Calculated properties

formula  symmetry  case  method  remark  result  experimental value
gamma-TeO2  -  -  MACE-MPA-0 (machine-learned potential)  -  cell volume per atom 17.0 Å³ per atom  volume 15.23 Å³/atom (diffraction)
triclinic ordered Sb2Se1.5Te1.5  P-1  -  rVV10  -  a-axis length 4.261 angstrom; unit cell dimension b 7.386 angstrom; lattice constant c 10.23 angstrom  -
CaZnO2  R-3m  (11-20) surface, 6.4 Å film  GGA-PBEsol  -  E_surf 1.25 J m⁻²  -
monoclinic ordered W0.5Mo0.5Se0.5Te1.5  P21/m  -  rev-vdW-DF2  -  cell volume per atom 24.3 Å³ per atom  -
trigonal NbBiCl (niobium bismuth chloride)  P3m1  -  PET-OMAD-S (machine-learned potential)  doubtful: it includes the strain energy of another functional's geometry  ΔEf -0.53 eV atom⁻¹  -
orthorhombic ordered In0.25Al0.25Ga0.5Sb  Pmm2  -  GGA-PBEsol  -  bulk modulus B0 49 GPa  -
orthorhombic ZrTi2N3 (zirconium titanium nitride)  Immm  (010) slab, 4.4 Å thick layer  GGA-PBE  -  avg. NN distance rNN 2.107 angstrom; distance between the top and bottom atomic planes of the slab 2.304 angstrom; shortest nearest-neighbor distance 2.078 angstrom  -
orthorhombic Sr3P4 (strontium phosphide)  Fdd2  (010) slab, 8.6 Å thick layer  GGA-PBEsol  -  calculated minimum direct energy gap 1.002 eV  -
Rb2KAlF6  Fm-3m  Na substituting for K, 1 in 4  DFT-LDA  -  calculated largest energy gap near the Fermi level 6.430 eV; calculated energy of the lowest unoccupied state relative to the highest occupied state 6.430 eV  -
Al2CS  R3m  (11-20) surface, 6.9 Å film  PBE0@PBE  -  calculated band gap Eg 2.66 eV  -
PbSiCS  R3m  -  HSEsol  -  calculated band gap Eg 1.06 eV  -
AlB3N4  -  2D form  GGA-PBEsol  doubtful: the cell and its end members may not have kept one structure  enthalpy of mixing from the two-dimensional end members BN and AlN of the same structure type 267.1 meV atom⁻¹  -
trigonal NbWSSe3  P3m1  neutral Se antisite on the S site, cell size N_atoms = 24  r2SCAN+D3(BJ)  -  electronic density of states near the Fermi level (within about 0.4 eV) 0.335 states/eV per atom  -
α-SnSe  Pnma  2D form, 1-layer slab  DFT-LDA  -  calculated band gap Eg 0.83 eV  SnSe (alpha phase monolayer, staggered black-phosphorus type, Pnma): band gap 2.12 eV (monolayer, film, 4.2 K, scanning tunneling spectroscopy)
orthorhombic ordered Na0.25Li0.75CuO  Imm2  -  GGA-PBEsol  -  bulk modulus B0 65 GPa  -
beta-AlGaO3  C2/m  -  AM05  -  Ga2O3–Al2O3 mixing energy (C2/m endmembers as reference) 31.73 meV atom⁻¹  -